Computed values

Task: estimate the DFT-PBE result for Ru₂Si(001) (Pnma) (film 3.7 angstroms in thickness).
Answer: work function Φ 4.3 eV

Task: estimate the DFT-PBE result for a neutral vacant Pd site (Va_Pd) in L12 Fe₃Pd (32-atom cell, Pd-rich growth conditions).
Answer: E_form 2.3 eV

Task: estimate the DFT-PBE result for a Si dopant on an Al site (Si_Al) (site 1 of 2) in rhombohedral Al₄C₃ (site fraction 1/16) (remark: doubtful).
Answer: cell spin magnetic moment 0.124 Bohr magnetons and maximum spin magnetic moment on a single atom 0.002 Bohr magnetons

Task: estimate the DFT-PBE result for a two-dimensional crystal of FeSe (remark: doubtful).
Answer: density of states within about 0.4 eV of the Fermi energy 0.752 states/eV per atom

When ZrO2 (monoclinic, P21/c) is measured, the mean surface energy is 2.9 J/m² (surface enthalpy, hydrated surface, averaged over facets, calorimetry on nanoparticles).
Q: What does DFT-PBE give for anatase-type ZrO₂(110) (film 7.1 angstroms in thickness)?
A: The surface energy per unit area is 1.6 J/m².

Q: What does SevenNet-l3i5 (machine-learned potential) give for ScNbO4 (Pc)?
A: The B_0 is 110 GPa.

Q: What does MACE-MPA-0 (machine-learned potential) give for the (110) surface of CoAgAl2 (P4mm) (4.5 Å film)?
A: The surface energy per unit area is 1.0 J/m².

Task: estimate the DFT (r2SCAN) result for O substituting for N in willemite-II Si3N4 (I-43d) (6.25% O).
Answer: cell parameter a 6.459 Å, average distance from the dopant site to its 3 nearest neighbors 1.817 Å and change in cell volume per atom 0.789 %

Task: estimate the HSEsol result for InGaPAs(112̄0) (P3m1) (film 6.1 angstroms in thickness).
Answer: E_vac − E_VBM 5.7 eV

Task: estimate the HSE06@PBE result for a neutral vacant Se site (Va_Se) in a sheet of InGaSeTe (supercell of 36 atoms) (remark: doubtful).
Answer: electron affinity χ 4.3 eV

Task: estimate the DFT-PBE result for SnSiO₄(100) (P2₁) (film 9.3 angstroms in thickness).
Answer: electron affinity χ 5.6 eV

Task: estimate the WC result for a neutral vacant C site (Va_C) (next to 3 Si and 1 V) in VWSi₂C₄ (P3m1) (supercell of 32 atoms).
Answer: density of states within about 0.4 eV of the Fermi energy 0.471 states/eV per atom

Task: estimate the RPBE result for a neutral vacant Te site (Va_Te) (next to 2 Ge and 4 Sn) in SnGeTe₂ (P4/mmm) (supercell of 32 atoms).
Answer: calculated E_gap (HOMO-LUMO) 0.000 eV

Q: What does DFT (LDA) give for a two-dimensional crystal of gamma-InSe (1 layer thick)?
A: The E_vac − E_VBM is 6.1 eV.

Q: What does PBE+D3(BJ) give for a two-dimensional crystal of TiSnSSe₃ (Pm) (3L)?
A: The work function Φ is 5.7 eV.

In the lab, WS2 (R3m) shows an ionisation energy of 5.74 eV (film, 1 layer).
Task: estimate the HSE06@PBE result for a two-dimensional crystal of 3R-WS₂ (R3m) (1 layer thick).
Answer: E_vac − E_VBM 5.9 eV

Task: estimate the HSE03 result for a two-dimensional crystal of InGa₂Te₃ (remark: doubtful: it includes the strain energy of another functional's geometry).
Answer: mixing energy relative to isostructural GaTe and InTe sheets 8.540 meV atom⁻¹

Q: What does DFT-PBEsol give for the (110) surface of In2Si2O7 (C2/m) (10.4 Å film)?
A: The calculated bandgap is 2.3 eV.

Task: estimate the AM05 result for the (112̄0) face of alpha-alane (AlH₃) (film 6.7 angstroms in thickness).
Answer: E_vac − E_VBM 6.2 eV

Task: estimate the MACE-MPA-0 (machine-learned potential) result for rock-salt GdSb(001) (film 12.2 angstroms in thickness).
Answer: surface energy per unit area 0.6 J/m²

Task: estimate the DFT-PBE result for the (100) surface of MnP-type NiSi (Pnma) (10.3 Å film).
Answer: ⟨d_NN⟩ 2.285 Å, slab thickness between the outermost nuclei 9.342 Å and shortest interatomic distance d_min 2.246 Å

Q: What does PET-OMat-S (machine-learned potential) give for HfTiN (Cmmm)?
A: The lowest Γ-point phonon frequency excluding acoustic modes (imaginary reported as negative) is 60.46 cm^-1.

Task: estimate the DFT-PBE result for Co₂TiSnO₆ (R3).
Answer: maximum zone-centre vibrational frequency of the computational cell 610.0 cm^-1, maximum spin magnetic moment on a single atom 2.482 Bohr magnetons and formation energy referenced to the R3̄ phases of CoTiO₃ and CoSnO₃ 27.48 meV atom⁻¹

Q: What does PBE+D3(BJ) give for a two-dimensional crystal of CdZnCl₄ (C2/m) (1 layer thick)?
A: The calculated bandgap is 4.1 eV.